First-principles data

Calculations on GeAsS3 (space group C2/m) with r2SCAN+rVV10 yield a density ρ of 3.543 g cm⁻³, a mean nearest-neighbour distance of 2.287 Å, a cell length a of 13.59 Å, a cell parameter along the b axis of 3.534 Å, a unit-cell parameter c of 9.609 Å and a lattice parameter β (conventional cell) of 98.05 °. Measurements on GeAsS3 (amorphous) find a density of 3.07 g/cm³. Calculations on the zirconium sulfide ZrS (space group P4/nmm) (uniaxial strain ∥ [100]: +2%) with LAK yield a density of states N(E) averaged over approximately EF ± 0.2 eV of 0.619 states/eV per atom and an average Fermi velocity of 4.757 10⁵ m/s. Calculations on Ga2Al2NAs3 (space group P-4m2) ((001) in-plane biaxial strain of +2.25%, no out-of-plane cell relaxation) with DFT (PBEsol) yield a photon energy at which the absorption coefficient reaches 10 μm⁻¹ of 1.374 eV, a reflectance at 589 nm of 31.62 %, a real part of the complex refractive index at 589 nm of 3.384, a 589 nm extinction coefficient of 0.758, a real part of the complex refractive index at 193 nm of 1.254 and a 193 nm extinction coefficient of 2.504. Calculations on C2H6Mg (space group P21/c) with r2SCAN+D3(BJ) yield an effective mass of electrons of 0.44 m0. Calculations on Ga3AlBSb5 (space group R3m) with MS2 yield a calculated energy gap of 0.00 eV. Calculations on the cadmium lead bromide CdPb2Br6 (space group R-3m) with DFT (LDA) yield a calculated min. direct gap of 2.162 eV. With HSE03, we obtain for W2CrSe4Te2 (space group P3m1) (at a pressure of 8 GPa) a calculated energy gap of 0.88 eV. Calculations on the magnesium cadmium oxide Mg7CdO8 (space group R-3m) with DFT (LDA) (remark: doubtful: it includes the strain energy of another functional's geometry) yield a formation energy of -2.91 eV per atom. Calculations on AlGaNAs (space group Pmm2) (Pmm2 order with 22% unlike pairs) with SCAN yield a density of states N(E) averaged over approximately EF ± 0.4 eV of 0.129 states/eV per atom. With r2SCAN+D3(BJ), we obtain for Sr2AuSb (space group Fm-3m) a calculated min. direct gap of 1.041 eV. Calculations on the silver iron germanide Ag2Fe3Ge (space group R-3m) with PET-OMat-S (machine-learned potential) (remark: not the ground state) yield an elastic constant C44 of 46.43 GPa, a Poisson's ratio (Voigt–Reuss–Hill average) of 0.317, a longitudinal sound speed in the polycrystalline material of 4.492 km/s, a transverse sound velocity vt of the polycrystalline aggregate of 2.325 km/s and a θD^el of 317.5 K. With DFT (PBEsol), we obtain for LaPt2Ga2 intermetallic (space group P4/nmm) a softest optical mode frequency at q = 0 (negative if unstable) of 51.39 cm^-1. Calculations on Li5PTe (space group P4/mmm) with DFT (PBEsol) yield a B0 of 36 GPa. With DFT (PBEsol), we obtain for CoCu intermetallic (space group P-3m1) (at a pressure of 5 GPa) a density of states N(E) averaged over approximately EF ± 0.2 eV of 0.741 states/eV per atom, a spin polarization near EF of -56.13 %, a maximum atom-resolved spin moment of 1.611 μ_B, a magnetocrystalline anisotropy energy (MAE, easy axis positive) of 0.026 meV per atom, a magnetocrystalline anisotropy energy density (positive for an easy axis) of 0.394 MJ/m³ and an orbital magnetic moment of the most magnetic element of 0.069 μ_B. Calculations on Ba2TlSbO6 (space group P4/mmm) with MACE-MPA-0 (machine-learned potential) yield a VRH shear modulus G of 54.94 GPa, a Hill Young's modulus EH of 139.0 GPa, an elastic constant C11 of 197.6 GPa, an elastic constant C12 of 68.15 GPa, an elastic constant C13 of 50.72 GPa and an elastic constant C33 of 159.5 GPa. Calculations on the strontium zirconium niobium oxide Sr2ZrNbO6 (space group C2/m) with DFT (PBEsol) yield a volume of 13.3 A^3/atom. With vdW-DF-cx, we obtain for the rubidium lithium molybdenum oxide RbLiMoO4 (space group P31c) an orientationally averaged effective hole mass (harmonic average) of 3.617 m0. Calculations on the cadmium mercury zinc selenide CdHg2Zn2Se5 (space group R3m) (ordering with R3m symmetry, 25% of pairs unlike) with PET-MAD-S 1.6+D3(BJ) (machine-learned potential) yield a relative energy taking the R3m atomic ordering with 0% unlike-species pairs as zero of -0.732 meV per atom. Calculations on ZrTa2SiC4 (space group R3m) with hybrid DFT (HSE06) yield a calculated energy gap of 0.00 eV. With MACE-MPA-0 (machine-learned potential), we obtain for BaSrGeS4 (space group P21/m) (uniaxial strain ∥ [100]: -0.8%) a strain energy of 0.193 meV per atom and a σ_uniaxial (tensile > 0) of -0.273 GPa. Calculations on Sn3Br4I2 (space group P-3m1) ((0001) in-plane biaxial strain of +2%, no out-of-plane cell relaxation) with r2SCAN+rVV10 yield an effective mass of electrons of 0.58 m0. Calculations on SrSn3Ti4O12 (space group Amm2) (-1% uniaxial strain along [010]) with DFT (r2SCAN) yield a calculated min. direct gap of 1.547 eV. Calculations on the silver copper indium sulfide Ag2CuInS4 (space group Aem2) with hybrid DFT (HSE06) yield a density of states N(E) averaged over approximately EF ± 0.4 eV of 0.501 states/eV per atom. With hybrid DFT (HSE06), we obtain for Sr3SiO (space group Pnma) a calculated energy gap of 0.84 eV. Measurements on it find an optical gap of 0.84 eV (from a Tauc plot for a direct gap, at room temperature, by diffuse reflectance, on a pressed powder). With DFT (LDA), we obtain for the calcium chromium chloride CaCrCl6 (space group R-3) a density of states N(E) averaged over approximately EF ± 0.2 eV of 0.647 states/eV per atom, a spin polarization near EF of 99.96 % and a maximum atom-resolved spin moment of 2.058 μ_B. With hybrid DFT (HSE06), we obtain for TaCu3Al2 intermetallic (space group P63/mmc) a formation energy of -0.15 eV per atom. With r2SCAN+D3(BJ), we obtain for C4Cl3CoO4Ge (space group R3) (at a pressure of 1.5 GPa) an effective mass of electrons of 2.02 m0. Calculations on Nb3GaN (space group Cmcm) (-0.8% biaxial strain in the (001) plane) with MACE-MPA-0 (machine-learned potential) yield a strain energy of 1.881 meV per atom and a mean in-plane stress (negative in compression) of -2.698 GPa. With DFT (r2SCAN), we obtain for Sr2Sn2Bi (space group Cmmm) a volume of 33.8 A^3/atom. Calculations on the scandium tin oxide Sc2Sn2O7 (space group C2/m) with DFT (r2SCAN) yield a density ρ of 4.579 g cm⁻³, a mean nearest-neighbour distance of 1.972 Å, a cell length a of 6.555 Å, a cell parameter along the b axis of 9.212 Å, a unit-cell parameter c of 5.383 Å and a lattice parameter β (conventional cell) of 101.4 °. Calculations on Pt2PbGa2 intermetallic (space group P63/mmc) with PET-MAD-S 1.6 (machine-learned potential) yield a formation energy of -0.52 eV per atom. With DFT (r2SCAN), we obtain for Ni3Au8 intermetallic (space group C2/m) a density ρ of 16.88 g cm⁻³, a mean nearest-neighbour distance of 2.756 Å, a cell length a of 8.968 Å, a cell parameter along the b axis of 3.879 Å, a unit-cell parameter c of 10.31 Å and a lattice parameter β (conventional cell) of 106.0 °.